Calculated properties

r2SCAN meta-GGA gives tetragonal ZnCdGeO3 (P4mm, tetragonal) an electronic density of states near the Fermi level (within about 0.4 eV) of 0.118 states/eV per atom.
DFT (PBEsol) gives CaCl2-type VO2 (Pnnm) an electronic density of states near the Fermi level (within about 0.4 eV) of 0.557 states/eV per atom, a degree of spin polarisation around E_F of 78.12 % and a highest spin moment of any atom of 1.016 μB.
WC gives trigonal Pb3Si5C4Ge4 (P3m1, trigonal) (at 5 GPa) an electronic density of states near the Fermi level (within about 0.4 eV) of 0.176 states/eV per atom.
r2SCAN+D3(BJ) predicts that trigonal Sb2PI (P3m1, trigonal) (at 6 GPa) has an electronic density of states near the Fermi level (within about 0.4 eV) of 0.363 states/eV per atom.
r2SCAN meta-GGA predicts that Sn7Ge2Si7 (P3m1) (at 4 GPa) has an electronic density of states near the Fermi level (within about 0.4 eV) of 0.132 states/eV per atom.
DFT (PBEsol) predicts that trigonal Sn6S (P-31c, trigonal) (remark: doubtful) has an electronic density of states near the Fermi level (within about 0.4 eV) of 0.488 states/eV per atom.
r2SCAN meta-GGA gives orthorhombic HfZrNb2O8 (Pmm2, orthorhombic) (-1% biaxial strain in the (001) plane) (remark: doubtful: the average over energy may be far from the value at the Fermi level itself, and can even change the other way) an electronic density of states near the Fermi level (within about 0.4 eV) of 0.464 states/eV per atom.
SCAN predicts that trigonal NbSi3C2Ge2 (P3m1, trigonal) has an electronic density of states near the Fermi level (within about 0.4 eV) of 0.357 states/eV per atom.
r2SCAN meta-GGA predicts that Co (Fm-3m) (spins alternating (111) planes) has an electronic density of states near the Fermi level (within about 0.4 eV) of 1.221 states/eV per atom and a highest spin moment of any atom of 1.488 μB. Experiment gives Co (cubic close-packed (fcc), nanocrystalline, Fm-3m) an ordered moment of 1.8 μB (film, 21.6 nm, for Co, 300 K, SQUID magnetometry).
rev-vdW-DF2 predicts that trigonal Pb8C7Ge (P3m1, trigonal) (at 4 GPa) has an electronic density of states near the Fermi level (within about 0.4 eV) of 0.200 states/eV per atom.
DFT (PBE) gives Ti3Mo3Al2C4 (P3m1) (-1% biaxial strain in the (10-10) plane) an electronic density of states near the Fermi level (within about 0.4 eV) of 0.433 states/eV per atom, a strain energy per atom of 3.133 meV atom⁻¹ and an average in-plane stress (σ_xx + σ_yy)/2 (tensile > 0) of -4.015 GPa.
DFT (PBEsol) predicts that monoclinic TiMoCo2Si2 (P21/m, monoclinic) has an electronic density of states near the Fermi level (within about 0.4 eV) of 0.705 states/eV per atom.
optB86b-vdW predicts that tetragonal Pt2AlCu9 (P4/mmm, tetragonal) has an electronic density of states near the Fermi level (within about 0.4 eV) of 0.307 states/eV per atom.
GFN1-xTB (tight binding) predicts that Ti3NbO8 (P2/m) has an electronic density of states near the Fermi level (within about 0.4 eV) of 0.341 states/eV per atom.
DFT (PBE) gives monoclinic TiTaSi4 (C2/m, monoclinic) (+1% biaxial strain in the (001) plane, other dimensions held) an electronic density of states near the Fermi level (within about 0.4 eV) of 0.417 states/eV per atom.
revPBE gives orthorhombic Al2B4N5Sb (Amm2, orthorhombic) an electronic density of states near the Fermi level (within about 0.4 eV) of 0.156 states/eV per atom.